Calculated properties

Q: What does PBEsol give for Al4CuCo3 (space group No. 10) (+1.2% uniaxial strain along [001])?
A: The atomic volume is 12.0 Å³ per atom.

Task: estimate the PBEsol result for wadsleyite (dimagnesium silicate) (space group No. 74) (at 10 GPa).
Answer: atomic volume 9.2 Å³ per atom
Experiment gives Mg2SiO4 (Imma) at ambient pressure a volume of 9.61 Å³/atom (diffraction).

Q: What does HSE06 give for VNi (space group I41/amd) (remark: doubtful: it includes the strain energy of another functional's geometry)?
A: The ΔE_f is -0.13 eV atom⁻¹.

Task: estimate the PBEsol result for Sc2MgSiO6 (space group No. 148) (remark: without LO-TO splitting).
Answer: highest Γ-point phonon frequency 742 cm^-1

Q: What does r²SCAN give for Mn4CuAgGa2 (space group Pm) (remark: doubtful: the run may have ended in a false, metastable or unconverged electronic or spin state)?
A: The atomic volume is 12.6 Å³ per atom.

Q: What does PBEsol give for MnPtPdSn (space group F-43m) (at 4 GPa)?
A: The a is 6.292 angstrom, the density ρ is 12.67 g cm⁻³ and the ⟨d_NN⟩ is 2.724 angstrom.

Task: estimate the PBEsol result for TaNbWMo (space group Cmmm).
Answer: atomic volume 16.4 Å³ per atom

Task: estimate the PET-OMat-S (machine-learned potential) result for WMn2InB4 (space group Pmmm).
Answer: atomic volume 10.1 Å³ per atom

Q: What does r²SCAN give for bridgmanite (MgSiO3) (space group Pnma)?
A: The atomic volume is 8.1 Å³ per atom.
Experimentally, MgSiO3 (Pnma) has a volume of 8.14 Å³/atom (298 K, diffraction).

Q: What does r²SCAN give for Al2PAs (space group No. 166)?
A: The calculated lowest direct band-gap energy E_dir is 0.874 eV.

Q: What does r²SCAN give for Ba2CaMoO6 (space group C2/m) (remark: doubtful)?
A: The m_e* is 0.92 m_0.

Q: What does PBEsol give for CaCN2 (space group I-42d) (remark: without LO-TO splitting)?
A: The highest Γ-point phonon frequency is 2071 cm^-1.
In experiments on CaCN2 (R-3m), the highest zone-centre phonon is 2031 cm⁻¹ (powder, IR absorption).